* Ti2N2O (Cmc21), +1.2% [100]/[001] shear strain: DFT-LDA E(ε) − E(0) 0.153 meV per atom, τ_shear 0.256 GPa
* SiO2 (P6422), biaxially strained by -0.8% in the (0001) plane: PBE+D3 calculated minimum direct band gap 5.811 eV [measured: unstrained SiO2 (P42/mnm): optical gap = 8.75 eV (single crystal, 290 K, optical absorption threshold)]
* Mg2ZnO3 (C2/m), biaxially strained by +0.75% in the (001) plane: DFT (PBE) reciprocal of the direction-averaged inverse hole effective mass 1.944 m0, E(ε) − E(0) 1.027 meV per atom, direction-averaged in-plane stress σ_ip (positive for tension) 2.487 GPa
* Pb2ZrTaO6 (P4/mmm), biaxially strained by -0.75% in the (001) plane: SevenNet-l3i5 (machine-learned potential) E(ε) − E(0) 1.628 meV per atom, direction-averaged in-plane stress σ_ip (positive for tension) -2.467 GPa
* SrTiO3 (Amm2), biaxially strained by +1% in the (010) plane: rigid-ion Morse (force field) (remark: doubtful) E(ε) − E(0) 2.609 meV per atom, direction-averaged in-plane stress σ_ip (positive for tension) 3.410 GPa
* AuAlCl4 (C2/m), under 1 GPa: DFT-LDA calculated band gap 1.33 eV
* rutile SnO2 (P42/mnm), -1% biaxial strain in the (001) plane: GW (G0W0 from PBE) calculated band gap 1.93 eV [measured: unstrained SnO2 (P42/mnm): band gap = 3.6 eV (300 K, optical)]
* CsMgF3 (Pm-3m): r2SCAN meta-GGA mass per unit volume 4.823 g/cc, mean nearest-neighbor separation 2.271 Å, unit-cell parameter a 4.194 Å, average nearest-neighbor distance at the 12-coordinate Cs site 2.965 Å
* Ca2CrAs2O9 (P21/m): PBE+U volume 13.3 Å³ per atom
* SnGe2Si2 (R3m), under 4 GPa: GFN1-xTB (tight binding) volume 23.7 Å³ per atom
* BaPbZr2O6 (Amm2): DFT (PBEsol) electron effective mass m* 0.62 m0
* SrSn2Sb2 (P-3m1): DFT (PBE) ΔE_f -0.30 eV per atom
* wurtzite CdS (P63mc): HSE06 hybrid DFT calculated minimum direct band gap 1.873 eV [measured: band gap = 2.4 eV (greenockite)]
* PdReTe4 (P-3m1): r2SCAN meta-GGA calculated band gap 0.00 eV
* HfSSe, atomically thin sheet: DFT (PBE) electron affinity (EA) 4.96 eV
* Ge3Si3N8 (Pm): MACE-MPA-0+D3(BJ) (machine-learned potential) ΔE_f -0.74 eV per atom
* Sn3Si7 (R3m), biaxially strained by -1.6% in the (0001) plane: r²SCAN+rVV10 (remark: doubtful: the gap is so narrow that the bands may be crossed or inverted) calculated minimum direct band gap 0.543 eV
* Hf2CSi (Pmmn), under 3 GPa: DFT-LDA electronic density of states near the Fermi level (within about 0.2 eV) 0.268 states/eV per atom
* W2TaReS8 (P-6m2), +1% axial strain in the [11-20] direction: r²SCAN+D3(BJ) calculated band gap 0.00 eV
* Mg3SSe2 (Imm2): DFT (PBE) electron effective mass m* 0.21 m0
* cubic BaSnO3 (Pm-3m): DFT-LDA volume 13.7 Å³ per atom [measured: volume = 13.87 Å³/atom (diffraction)]
* WMoS4 (Pm), +0.75% biaxial strain in the (001) plane: DFT-LDA (remark: doubtful) electron effective mass m* 0.63 m0
* Sc3Tl (Pm-3m): r2SCAN meta-GGA calculated band gap 0.00 eV
* Hf4C3N (R-3m), biaxially strained by -0.5% in the (0001) plane: r2SCAN meta-GGA calculated band gap 0.00 eV